Co1 Er1 Sn1 [Pnma, no. 62]
functional: PBE
cell parameter a: 7.188 angstrom
b-axis lattice constant: 4.568 angstrom
c-axis lattice parameter: 7.305 angstrom
expt.: a = 7.102, b = 4.496, c = 7.446 Å (diffraction, on the paper's own axes)

Pt1 S1 Se1 [P6$_3$mc, no. 186], 1 GPa
functional: rev-vdW-DF2
electronic density of states near the Fermi level (within about 0.2 eV): 0.598 states/eV per atom

zinc metagermanate ilmenite
functional: PET-OMat-S (machine-learned potential)
elastic stiffness c44: 21.68 GPa

NaCl-type potassium bromide, 3 GPa
functional: GW (G0W0@PBE)
computed energy band gap: 7.34 eV
expt.: KBr (Fm-3m) at ambient pressure: band gap = 7.4 eV